Q: What does r²SCAN+rVV10 give for skippenite (Bi2TeSe2) (R-3m) (remark: without LO-TO splitting)?
A: The ω_max(Γ) is 171 cm^-1.
When it is measured, the highest zone-centre phonon is 159 cm⁻¹ (rhombohedral tetradymite-type, 300 K, polarised micro-Raman).